compound & symmetry & system & theory & remark & mean atomic volume [Å^3/atom] & expt. \\
\hline
Ba$_{2}$In$_{7}$Sn & P$\bar{4}$m2 & uniaxial strain ε = -0.5% along [110] & DFT-PBEsol & - & 30 & - \\
ordered GeSe$_{0.25}$Te$_{0.75}$ & Pmc2$_{1}$ & under biaxial strain of +3% in the (001) plane & rev-vdW-DF2 & - & 28 & - \\
Sc$_{2}$TiInO$_{6}$ & R3 & external pressure of 2 GPa & DFT-r2SCAN & - & 12 & - \\
CrCo$_{8}$ & I4/mmm & uniaxial strain ε = +0.8% along [100] & SevenNet-0 (machine-learned potential) & - & 11 & - \\
ZnRhTe & F$\bar{4}$3m & under biaxial strain of -2.4% in the (110) plane & DFT-r2SCAN & - & 19 & - \\
MgMoO$_{4}$ & P4/nbm & - & PET-OMat-S (machine-learned potential) & - & 11 & MgMoO4 (C2/m): volume = 13.23 Å³/atom (293 K, diffraction) \\
alpha-AgSbS$_{2}$ & C2/c & under biaxial strain of +1.2% in the (100) plane & DFT-r2SCAN & - & 24 & unstrained AgSbS2 (C2/c): volume = 23.17 Å³/atom (diffraction) \\
V$_{2}$CrIr$_{9}$ & P4/mmm & - & DFT-PBEsol & - & 14 & - \\
ErSeBr & Pmmn & - & r²SCAN+D3(BJ) & not the ground state & 30 & - \\
HfSnS$_{2}$Te$_{2}$ & P$\bar{3}$m1 & - & r²SCAN+D3(BJ) & - & 26 & - \\
In2Al3NSb4 & R3m & - & SOGGA & - & 27 & - \\
Zr$_{2}$NiGeSi & C2/m & - & SevenNet-l3i5 (machine-learned potential) & - & 17 & - \\
Ag6AlSn3 & Cm & - & PET-OMAD-S (machine-learned potential) & - & 19 & - \\
Mg4CuO5 & Immm & - & DFT-PBEsol & - & 9 & - \\
TaRhCu2Ni2 & Imm2 & - & HISS & - & 12 & - \\
monoclinic benzene (C$_{6}$H$_{6}$) & P2$_{1}$/c & - & PET-OMat-S+D3(BJ) (machine-learned potential) & - & 9 & volume = 8.31 Å³/atom (120 K, diffraction) \\
Ni2InBi & P4mm & - & optPBE-vdW & - & 19 & - \\
VTi$_{5}$ZrN$_{7}$ & R3m & - & DFT-r2SCAN & - & 10 & - \\
RhPt8 & I4/mmm & +0.75% uniaxial strain along [001] & DFT-r2SCAN & - & 15 & - \\
ordered Ga$_{0.75}$Al$_{0.25}$Se$_{0.625}$S$_{0.375}$ & P3m1 & under biaxial strain of +3% in the (0001) plane & r²SCAN+D3(BJ) & - & 24 & - \\
Y$_{3}$PbB & Pm$\bar{3}$m & - & PET-OMat-S (machine-learned potential) & - & 26 & - \\
Eu$_{2}$NiCuAs$_{2}$ & P$\bar{6}$m2 & - & DFT-r2SCAN & - & 20 & - \\
LaAg$_{2}$BiO$_{2}$Se$_{2}$ & P4mm & - & DFT-r2SCAN & - & 20 & - \\
Pb$_{4}$Hf$_{3}$O$_{10}$ & I4/mmm & - & MACE-MPA-0 (machine-learned potential) & - & 15 & - \\